Simulation summary

Compound & Symmetry & Case & Functional & Remark & Result & experiment \\
\hline
BeMg$_{5}$NiO$_{8}$ & Immm, no. 71 & - & HSE06 hybrid DFT & - & ΔE$_{f}$ -2.31 eV/atom & - \\
Cs4RbAuO2Se & P4/mmm & - & WC & - & calculated E$_{gap}$ 1.29 eV & - \\
Ag$_{2}$GeS$_{3}$ & Cc, no. 9 & -1.5% biaxial strain parallel to (001) & DFT-LDA & - & calculated E$_{gap}$ 0.32 eV & unstrained Ag2GeS3 (Cmc21): band gap 1.98 eV (optical absorption edge) \\
C$_{3}$NbTaW$_{2}$ & R3m, no. 160 & - & DFT (PBEsol) & - & volume 11.6 A^3/atom & - \\
Ga$_{2}$RhV$_{5}$ & P$\bar{4}$m2, no. 115 & - & MACE-MPA-0 (machine-learned potential) & - & volume 13.6 A^3/atom & - \\
O$_{3}$Ti$_{2}$ & Ia$\bar{3}$, no. 206 & - & DFT (PBEsol) & - & net spin moment 0.34 μ_B/atom & - \\
Al$_{2}$PtRh & P4/mmm, no. 123 & - & DFT (PBEsol) & - & Debye temperature derived from elastic moduli 401.8 K & - \\
BeMnS$_{4}$Zn$_{2}$ & I$\bar{4}$2m, no. 121 & - & DFT (PBEsol) & - & ΔE$_{f}$ -0.78 eV/atom & - \\
Cu$_{5}$W & Amm2, no. 38 & - & AM05 & - & calculated E$_{gap}$ 0.00 eV & - \\
hexagonal Si$_{2}$U & - & +2% biaxial strain parallel to (10$\bar{1}$0) & DFT (PBEsol) & - & mean density of states in a window of roughly ±0.2 eV centred on E$_{F}$ 1.820 states/eV per atom; average band velocity magnitude at E$_{F}$ 1.721 10⁵ m/s; spin polarisation in the vicinity of the Fermi level 45.81 %; maximum local spin moment 1.333 Bohr magnetons; strain energy per atom 7.101 meV/atom; avg. in-plane stress (+ = tension) 3.359 GPa & - \\
anti-ThCr2Si2-type BiGd$_{2}$O$_{2}$ & - & - & EV93 & - & net spin moment 2.79 μ_B/atom & - \\
C8O4Te2 & Pnnm & +2% biaxial strain in the (001) plane & HSE06+D3 & - & distance from carbon to the furthest atom in its first coordination sphere 1.490 Å & - \\
AgCrI$_{6}$Rb$_{2}$ & P$\bar{3}$m1, no. 164 & magnetic ordering: ferromagnetic & DFT-LDA & - & maximum local spin moment 3.151 Bohr magnetons & - \\
CuGaMg$_{4}$ & I422, no. 97 & under 8 GPa pressure & DFT (PBEsol) & - & volume 16.8 A^3/atom & - \\
GeInMn$_{2}$ & P4/mmm, no. 123 & - & PET-OMat-S (machine-learned potential) & without LO-TO splitting & highest phonon wavenumber at q = 0 (without LO–TO splitting) 220 cm^-1 & - \\
Nb$_{4}$Ru$_{5}$Ta & P2/m, no. 10 & under 7.5 GPa pressure & r2SCAN meta-GGA & - & mean density of states in a window of roughly ±0.2 eV centred on E$_{F}$ 0.612 states/eV per atom & - \\